Simulation summary

With PBE, we obtain for Al4AsSb3 in P-43m a volume of 28.6 Å3/atom.

With r2SCAN, we obtain for HfVNb2N4 in P2/m (+0.8% biaxial strain in the (100) plane) a volume of 10.7 Å3/atom.

With PBEsol, we obtain for GeSi3O8 in Pmmm, no. 47 (external pressure of 15 GPa) a volume of 7.9 Å3/atom.

Calculations on ScRh3C in Pm-3m with PBEsol yield a volume of 13.2 Å3/atom.

Calculations on GePbCSn in P3m1 with PBE yield a volume of 23.6 Å3/atom.

Calculations on Au2KBN2 in I4/mmm, no. 139 with r2SCAN yield a volume of 15.5 Å3/atom.

With PBE, we obtain for YSc2In2N5 in R3m a volume of 12.7 Å3/atom.

Calculations on Ga2ScAlO6 in R3 with PBEsol yield a volume of 9.9 Å3/atom.

In the lab, Fe3Se4 (C2/m) shows a volume of 17.70 Å³/atom (diffraction). With PBEsol, we obtain for the iron selenide Fe3Se4 in C2/m, no. 12 (spin polarisation off) a volume of 15.0 Å3/atom.

With optB88-vdW, we obtain for BaTaO3 in Pm-3m a volume of 13.9 Å3/atom.

Calculations on the strontium gallium niobium oxide Sr2GaNbO6 in Fm-3m, no. 225 with PBE yield a volume of 12.8 Å3/atom.

With PBEsol, we obtain for the tantalum iron sulfide Ta4FeS8 in F-43m, no. 216 a volume of 18.5 Å3/atom.